Simulation summary

formula & symmetry & case & theory & remark & result & lab value \\
\hline
Ni5Be3 & P4/mmm & - & r2SCAN meta-GGA & the magnetic order is undecided & total magnetic moment per atom 0.0 μB/atom & - \\
Sc$_{5}$Te$_{2}$ & Cmcm & - & DFT (PBEsol) & - & total magnetic moment per atom 0.0 μB/atom & - \\
keatite (SiO$_{2}$) & P4$_{3}$2$_{1}$2 & - & DD-r²SCANH & - & DD-r2SCANH minimum direct gap minus fundamental gap 0.04 eV & - \\
CdSb2 & I4122 & interstitial H & the study of a defect (r²SCAN+rVV10, against HSE06's band edges) & - & E$_{form}$ (mid-gap Fermi level, growth conditions favoring the defect) 1.03 eV & - \\
m-Co$_{4}$Al$_{13}$ & C2/m & Br interstitial & r2SCAN meta-GGA & - & Br–host binding energy for a single guest atom -3.93 eV; V(host + one Br atom) − V(host) 22.9 Å^3; net cell magnetic moment change ΔM for one added Br atom 0.00 μB & - \\
Sc$_{2}$In$_{2}$S(0001) slab & R-3m & - & r2SCAN meta-GGA & - & specific surface energy 0.8 J/m² & - \\
AsTeSe$_{2}$ & P1 & - & r²SCAN+D4 & - & exfoliation energy (E$_{exf}$) 11.9 meV Å⁻²; ionisation energy of a free-standing layer 5.697 eV; net magnetic moment per unit area of a freestanding monolayer 0 μB per nm²; theoretical ΔE (lowest direct gap − fundamental gap, free-standing 1L) 0.00 eV; theoretical bandgap difference ΔE$_{g}$ (isolated layer minus bulk crystal) 1.37 eV & - \\
RbBO$_{2}$ & R-3c & - & HSE06 hybrid DFT & - & theoretical direct band gap 5.73 eV & - \\
SrGaH5 & Pnma & - & r2SCAN meta-GGA & - & compression modulus 27 GPa & - \\
In4Ge2O8(OH)F3 & Pc & - & HSE06 hybrid DFT & - & theoretical direct band gap 3.98 eV & - \\
Tl$_{2}$HgSnSe$_{4}$ & I-42m & neutral Se monovacancy, in the selenium-rich limit & r²SCAN+rVV10 & - & formation enthalpy 1.3 eV & - \\
Bi$_{8}$Se$_{7}$(0001) slab & P-3m1 & - & r²SCAN+rVV10 & - & specific surface energy 0.1 J/m² & - \\
Cu$_{2}$SiTe$_{3}$ & Imm2 & - & HSE06 hybrid DFT & - & theoretical direct band gap 0.21 eV; theoretical band gap with SOC 0.00 eV; density 5.67 g/cm3; ΔE vs. competing phases 8 meV/atom & Cu2SiTe3 (cubic or tetragonal): density 5.47 g/cm³ (300 K) \\
UHfZr$_{2}$C$_{4}$ & R3m & - & r2SCAN meta-GGA & - & particle elongation (Gibbs–Wulff construction) 1.01; degree of flatness of the equilibrium particle shape 1; average surface energy of the equilibrium crystal shape 1.609 J/m²; formation energy of a 5-nanometer particle -0.634 eV/atom & - \\
K2NiF4-type La$_{2}$NiO$_{4}$(103) slab & - & NM calculation & r2SCAN meta-GGA & - & specific surface energy 0.9 J/m² & - \\
In2Te2S & Imm2 & (110) surface & the study of adsorption in HSE06 (starting from r²SCAN+rVV10's structures) & - & HSE06 ΔE$_{ads}$(O) 2.05 eV; HSE06 ΔE$_{ads}$(S) 0.31 eV; ΔΔE_ads(O − S) from HSE06 hybrid DFT 1.74 eV & - \\
KCaBr$_{3}$(101) slab & Pnma & - & r²SCAN+rVV10 & - & specific surface energy 0.3 J/m² & - \\
Ag8In2Ga & C2/m & - & r2SCAN meta-GGA & - & formation energy 0.0 eV/atom & - \\
PdSnS & P2$_{1}$3 & - & HSE06 hybrid DFT & - & theoretical band gap 0.3 eV & - \\
Ga$_{8}$Sb$_{7}$As(311) slab & F-43m & - & r²SCAN+rVV10 & - & specific surface energy 0.8 J/m² & - \\
TaNbN & P4/nmm & - & r2SCAN meta-GGA & - & volume 13 Å3/atom & - \\
Ba$_{3}$CdO(100) slab & I4/mcm & - & r²SCAN+rVV10 & - & workfunction 2.2 eV & - \\
zincblende GaAs(110) slab & - & against: water & G0W0@r²SCAN, with the vacuum from r²SCAN & - & ionization energy (G0W0) 5.71 eV; depth of the G0W0 quasiparticle conduction band edge below the vacuum level 4.28 eV & ionisation energy 5.56 eV ((110) face), electron affinity 4.07 eV (single crystal, (110) face, photoelectric threshold minus gap) \\
Li$_{2}$CdSb(111) slab & Fm-3m & - & r²SCAN+rVV10 & - & specific surface energy 0.5 J/m² & - \\
Cd$_{2}$TeSe & P-4m2 & - & r²SCAN+rVV10 & - & particle elongation (Gibbs–Wulff construction) 1; degree of flatness of the equilibrium particle shape 1.01; largest {hkl} Wulff area fraction 64 %; average surface energy of the equilibrium crystal shape 0.407 J/m²; formation energy of a 5-nanometer particle -0.503 eV/atom; Wulff shape sphericity Ψ 0.92 & - \\
In4Sn3O12 & P-1 & - & HSE06 hybrid DFT & - & theoretical band gap 2.8 eV & In4Sn3O12 (phase not stated): optical gap 3.5 eV (film, 1e+21 carriers per cm³, 298 K, rough value, sputtered at room temperature, degenerate n-type, optical transmission) \\
In$_{24}$V$_{7}$PO$_{56}$ & Fmm2 & - & r2SCAN meta-GGA & - & total magnetic moment per atom 0.0 μB/atom & - \\
Sr$_{2}$CeO$_{4}$ & Pbam & - & r²SCAN+rVV10 & - & formation energy -3.4 eV/atom & - \\
ScTiSb & P4/nmm & - & r²SCAN+rVV10 & - & total magnetic moment per atom 0.0 μB/atom & - \\
Bi2Sn2Te5 & P-3m1 & - & vdW-DF-cx & - & formation energy -0.2 eV/atom & - \\
Mn6FeZnN2 & P4/mmm & - & r2SCAN meta-GGA & - & density 6.52 g/cm3; ΔE vs. competing phases 23 meV/atom; cohesive energy 3.83 eV/atom; density of states at the Fermi level 0.37 per eV per atom & - \\
AgInSiS$_{4}$ & I-4 & - & r²SCAN, without spin-orbit coupling, over all directions & - & average electron effective mass 0.30 m0 & - \\